DFT results

(NO)(BrF4) in I4cm; r2SCAN+rVV10; energy of formation: -0.82 eV per atom
Ag$_{3}$Dy$_{2}$RbTe$_{5}$ in Cmcm; r2SCAN+rVV10 (remark: 4f moments left out); net moment: 0.00 μB per atom
body-centered tetragonal lithium boron nitride; diffusion Monte Carlo on cohesion (with LDA's fixed nodes, against r2SCAN); correction by diffusion Monte Carlo to the cohesive energy: -0.01 eV per atom
YInO$_{3}$ (yttrium indium oxide) in P6$_{3}$cm, (11$\bar{2}$0) surface plane; r²SCAN; ionization potential: 5.95 eV
Zr4Zn2O in C2/m, (20-1) surface; r²SCAN; surface energy: 1.59 J/m²
Ti3Nb2C4 in C2/m; r2SCAN+DMFT at 600 K with a fixed double counting, paramagnetic; paramagnet's gap by DMFT: 0.0 eV; mass enhancement by DMFT: 1.08; electronic heat capacity coefficient γ by DMFT, per formula unit: 6.7 mJ/(mol K²); largest instantaneous local moment along one axis by DMFT: 1.66 μB; paramagnet's largest lasting local moment along one axis by DMFT: 0.06 μB
GaP (gallium phosphide); r²SCAN; net moment: 0.00 μB per atom
AuCrO4 in P-1; r2SCAN+U; bulk modulus: 118 GPa
Mn$_{2}$As (dimanganese arsenide) in P4/nmm; r²SCAN; volume: 15.7 Å³ per atom [lab value: volume = 14.86 Å³/atom (diffraction)]
CePdPtGe2 in P4/nmm; r²SCAN; bulk modulus: 126 GPa
(NH$_{4}$)$_{2}$Cu(C$_{2}$O$_{4}$)$_{2}$ in P2$_{1}$/c; r2SCAN+rVV10; volume: 9.2 Å³ per atom
V$_{3}$Zn in Cmmm; r²SCAN; bulk modulus: 123 GPa
TaV5C4 in C2/m, (001) surface; r²SCAN; surface energy: 2.83 J/m²
ordered Sr$_{0.75}$Ca$_{0.25}$ClF in P4mm; r²SCAN; volume: 19.1 Å³ per atom
rocksalt lead selenide; rev-vdW-DF2; calculated band gap: 0.33 eV [lab value: band gap = 0.27 eV (approximate)]
BiGaS3 in P21/m; DD-r2SCANH with spin-orbit coupling; calculated band gap: 2.08 eV